tetragonal Fe2CrHf (space group #123), -3.6% uniaxial strain along [001] by PBEsol → cell volume per atom 13 A^3/atom
cubic Ag3Ni (space group #221) by r²SCAN+rVV10 (remark: doubtful) → electronic density of states near the Fermi level (within about 0.2 eV) 0.559 states/eV per atom
Hf3Co3Ge2Si (space group P-62m) by PET-OMat-S (machine-learned potential) (remark: without LO-TO splitting) → top zone-centre optical mode 330 cm-1
tetragonal ZrCo2Si2 (space group #139), -2.25% uniaxial strain along [110], other dimensions held by PBEsol → calculated band gap 0.0 eV
NbMoRuCo (space group Pmmm), +1.2% biaxial strain in the (001) plane by MACE-MPA-0 (machine-learned potential) → E_strain 3.065 meV atom⁻¹, average of the two in-plane principal stresses (tension taken as positive) 2.687 GPa
monoclinic NbTa7C2N2 (space group #6), -2.4% biaxial strain in the (010) plane by PBEsol → cell volume per atom 13 A^3/atom
trigonal InAuSe2 (space group #156) by PBE (remark: doubtful) → length of lattice vector c 7.271 Å
orthorhombic CuNiV (space group #44), +3% uniaxial strain along [001] by PBEsol → total DOS at the Fermi energy 0.696 states/eV per atom, ⟨v_F⟩ 3.344 10⁵ m/s, E_strain 7.407 meV atom⁻¹, uniaxial stress σ (positive in tension) 6.640 GPa
monoclinic ordered Si1.5Ge0.5C (space group #8) by PET-OMat-S (machine-learned potential) → E_form 0.1 eV/atom
cubic germanium monosulfide (space group #225) by PET-OMAD-S (machine-learned potential) → cell volume per atom 19 A^3/atom [expt.: GeS (Pnma): volume 20.48 Å³/atom (diffraction)]
Ti4WC5 (space group R-3m), +2% uniaxial strain along [0001], other dimensions held by PBE → electronic density of states near the Fermi level (within about 0.2 eV) 0.227 states/eV per atom
tetragonal Ni6CoMn (space group #123), -3% uniaxial strain along [110] by MEAM (force field) → E_strain 8.081 meV atom⁻¹, uniaxial stress σ (positive in tension) -8.158 GPa
monoclinic Mo2WS6 (space group #8), -1.5% biaxial strain in the (001) plane by PBE0@PBE → calculated lowest direct bandgap 2.532 eV
CrNbO4 (space group Cmmm), no spin by PBE → cell parameter a 6.620 Å, length of lattice vector b 6.679 Å, length of lattice vector c 2.918 Å, crystal density 5.377 g/cm³, average nearest-neighbour interatomic distance 1.959 Å
monoclinic Nb2WHfN4 (space group #10) by PET-OMat-S (machine-learned potential) (remark: without LO-TO splitting) → top zone-centre optical mode 539 cm-1
tetragonal ordered MgS0.5Se0.5 (space group #115) by PBEsol → C33 63.75 GPa, C44 24.34 GPa, Hill-averaged Poisson ratio 0.359, longitudinal wave speed c_L in a polycrystal 5.231 km s⁻¹, shear sound speed (polycrystalline) 2.450 km s⁻¹, Debye temperature (elastic) 283.5 K
Sn3GeS4 (space group Cm) by SevenNet-l3i5 (machine-learned potential) (remark: doubtful: it includes the strain energy of another functional's geometry) → E_form -0.4 eV/atom
TiGe2O6 (space group C2), -1% biaxial strain in the (010) plane by PBE → cell parameter a 9.567 Å, length of lattice vector b 5.126 Å, length of lattice vector c 5.817 Å, crystal density 3.367 g/cm³, average nearest-neighbour interatomic distance 1.766 Å, shortest center-to-vertex distance in the Ge coordination polyhedron 1.752 Å
rhombohedral Hf2CP (space group #166) by PBEsol → electronic density of states near the Fermi level (within about 0.2 eV) 0.296 states/eV per atom, ⟨v_F⟩ 7.064 10⁵ m/s
Mo (molybdenum) by spline MEAM (force field) → cell volume per atom 16 A^3/atom [expt.: volume 15.57 Å³/atom (diffraction)]
Ti2Nb2MoN5 (space group Cm), +1.2% biaxial strain in the (001) plane by PBEsol → cell parameter a 10.33 Å, length of lattice vector b 3.028 Å, length of lattice vector c 7.416 Å, crystal density 7.400 g/cm³, average nearest-neighbour interatomic distance 2.112 Å, shortest center-to-vertex distance in the Ti coordination polyhedron 2.069 Å
monoclinic NiCo3Fe (space group #8), -2.25% biaxial strain in the (001) plane by PBEsol → cell parameter a 7.952 Å, length of lattice vector b 2.398 Å, length of lattice vector c 6.072 Å, crystal density 9.389 g/cm³, average nearest-neighbour interatomic distance 2.394 Å, shortest center-to-vertex distance in the Co coordination polyhedron 2.388 Å
MgTe (space group F-43m), at 3 GPa by PBEsol → cell volume per atom 31 A^3/atom [expt.: MgTe (P63mc) at ambient pressure: volume 32.42 Å³/atom (diffraction)]
H4MgZnO4 (space group C2/m), +0.75% uniaxial strain along [010] by PET-OMat-S+D3(BJ) (machine-learned potential) (remark: without LO-TO splitting) → top zone-centre optical mode 3743 cm-1